compound	symmetry	measured	functional	result
rhombohedral MoRe₂N₂ (molybdenum rhenium nitride)	R-3m	-	vdW-DF-cx	E_form -0.35 eV per atom
cubic MgZr₂S₄ (magnesium zirconium sulfide)	Fd-3m	-	r²SCAN	net magnetic moment μ 0.00 μ_B/atom
3R-WSe2	R3m	WSe2 (P63/mmc): volume = 20.26 Å³/atom (diffraction)	r2SCAN+rVV10	mean atomic volume 20.7 Å³ per atom
triclinic Hg₃V₂O₆ (mercury vanadium oxide)	P-1	-	r²SCAN	G 22 GPa; Young's modulus (Y) 58 GPa